NbV2S6 in Cm; rVV10; V/N: 18.7 Å^3/atom
Cd2Hg2S3Se in Pm; mBEEF; V/N: 26.8 Å^3/atom
Zr2WPdSi4 in Pm; r²SCAN; V/N: 15.9 Å^3/atom
Cu2ICl in P-4m2; WC; V/N: 22.6 Å^3/atom
Zn4SSe3 in P3m1; r²SCAN; V/N: 21.9 Å^3/atom
bismuth selenoiodide (BiSeI) in Pnma; r²SCAN; V/N: 35.1 Å^3/atom; vs experiment: volume 32.34 Å³/atom (293 K, diffraction)
Na4MgSiGeSe6 in P1; GGA-PBEsol; V/N: 23.6 Å^3/atom
Sn3Se4S2 in Cm; r²SCAN+D3(BJ); V/N: 25.2 Å^3/atom
ordered NaTa0.5Nb0.5Se1.5Te0.5 in Cm; SevenNet-l3i5 (machine-learned potential); V/N: 22.1 Å^3/atom
ScIn2CrO6 in R3; GGA-PBEsol; V/N: 11.5 Å^3/atom
AuAgS4 in P2/c; HSE; V/N: 21.4 Å^3/atom
TiNb3Al8 in Cm; r²SCAN; V/N: 16.0 Å^3/atom
Zn2AlNO2 in Cmc21; r²SCAN; V/N: 11.3 Å^3/atom
Nb2Co2GaSb in I-42d; MACE-MPA-0 (machine-learned potential); V/N: 16.7 Å^3/atom
Ho2CN2O2 in P-3m1; GGA-PBEsol; V/N: 13.5 Å^3/atom
Si4C3Sn in Cm; GGA-PBEsol; V/N: 13.7 Å^3/atom